Calculated properties

IrCuAl4 [I422, tetragonal]
functional: MS-PBEl
ΔEf: -0.47 eV/atom

magnesium cyanamide (MgCN2) [R-3m, rhombohedral]
functional: DFT (PBEsol)
remark: doubtful: two programs disagree under PBEsol
average κL at room temperature: 22.66 W/(m K)
lattice thermal conductivity κ⊥ (normal to c) at room temperature: 21.50 W/(m K)
lattice thermal conductivity parallel to c (300 K): 24.99 W/(m K)
isotopically pure lattice thermal conductivity κ_pure at room temperature, averaged over x, y and z: 23.34 W/(m K)

Rb2NaLiBr4 [P4mm]
functional: BEEF-vdW
CBM effective mass: 0.41 m₀

InAlSSe [Pm, monoclinic]
functional: HSE06+D3(BJ)
volume: 24.5 Å³/atom

LaIrNi [Imma]
functional: DFT (PBEsol)
volume: 17.1 Å³/atom

Mg3Rh3Ge [R-3m, rhombohedral]
functional: DFT (PBEsol)
volume: 15.8 Å³/atom

Y2AlGaW2O12 [P-3, trigonal], constrained to the Sc2AlGaW2O12 lattice
functional: DD-r2SCANH
calculated lowest direct bandgap: 5.682 eV

Na2TiCrTe4 [P2/m]
functional: MACE-MPA-0 (machine-learned potential)
modulus of rigidity (Hill average): 16.42 GPa
E_Hill: 42.07 GPa
Poisson's ratio νH in the Hill approximation: 0.281
polycrystalline P-wave velocity: 3.278 km/s
vt (polycrystal): 1.809 km/s
Debye temperature (elastic): 199.7 K

Ba2Sc2O5 [P4/mmm]
functional: DFT (r2SCAN)
mass density: 5.227 g/cm^3
mean nearest-neighbour distance: 2.219 Å
unit cell dimension a: 4.143 Å
cell parameter along the c axis: 8.226 Å
⟨dNN⟩ (Sc site, 5-fold coordination): 2.071 Å

Al3Ga [Pm-3m]
functional: DFT (PBEsol)
remark: without LO-TO splitting
ω_max(Γ): 295 cm⁻¹

CsRbLi2Te2 [P4mm, tetragonal], constrained to the CsRbLi2Se2 lattice
functional: DFT (PBEsol)
calculated lowest direct bandgap: 1.999 eV

scheelite-type calcium molybdate [I41/a, tetragonal], uniaxial [110] strain of -1.5%
functional: DFT (r2SCAN)
frequency of the lowest Γ-point optical mode (negative values denote imaginary frequencies): 111.0 cm⁻¹

TaPd5 [Cmmm], +1.6% biaxial strain in the (010) plane
functional: hybrid DFT (HSE06)
density of states within about 0.2 eV of the Fermi energy: 0.366 states/eV per atom
elastic strain energy: 5.832 meV atom⁻¹
mean in-plane stress (negative in compression): 3.639 GPa

calcite-type gallium borate, uniaxial [0001] strain of -0.8%
functional: HSE06@PBE
calculated lowest direct bandgap: 6.096 eV

calcium indate (CaIn2O4) [Fd-3m, cubic]
functional: WC
calculated bandgap: 2.07 eV
expt.: CaIn2O4 (orthorhombic, Pnma): band gap 3.88 eV (powder, diffuse reflectance)

Ca4Ir2PdPtZn2 [Cm, monoclinic]
functional: optB88-vdW
density of states within about 0.4 eV of the Fermi energy: 0.375 states/eV per atom

MgRh2Al [P4/mmm, tetragonal]
functional: DFT-LDA
ΔEf: -0.81 eV/atom

cinnabar (mercury sulfide) [P3221, trigonal], biaxially strained by +1% in the (0001) plane
functional: DD-r2SCANH
calculated bandgap: 2.44 eV
expt.: unstrained HgS (P3221): band gap 2.0 eV

La2Ni2GeSi [P-6m2, hexagonal]
functional: hybrid DFT (HSE06)
density of states within about 0.2 eV of the Fermi energy: 0.616 states/eV per atom

Au3PSSe3 [Cm, monoclinic]
functional: PET-OMat-S (machine-learned potential)
modulus of rigidity (Hill average): 12.47 GPa
E_Hill: 31.86 GPa
Poisson's ratio νH in the Hill approximation: 0.278
polycrystalline P-wave velocity: 2.345 km/s
vt (polycrystal): 1.301 km/s
Debye temperature (elastic): 147.3 K

MgCd3At8 [I-42m]
functional: HSE06+D3
mass density: 6.252 g/cm^3
mean nearest-neighbour distance: 2.868 Å
unit cell dimension a: 6.337 Å
cell parameter along the c axis: 27.00 Å
average distance from Mg to its 4 nearest neighbors: 2.833 Å
average distance from Cd to its 4 nearest neighbors: 2.895 Å

BaMgHg2Al2 [P-3m1, trigonal], constrained to the BaMgAu2Al2 lattice
functional: HISS+SOC
calculated bandgap: 0.00 eV

Mg2Zn2SnSiO8 [C2/m]
functional: SevenNet-l3i5 (machine-learned potential)
volume: 11.0 Å³/atom

Mg3ZnO4 [P-6m2, hexagonal], 3 GPa
functional: TASK
calculated bandgap: 4.27 eV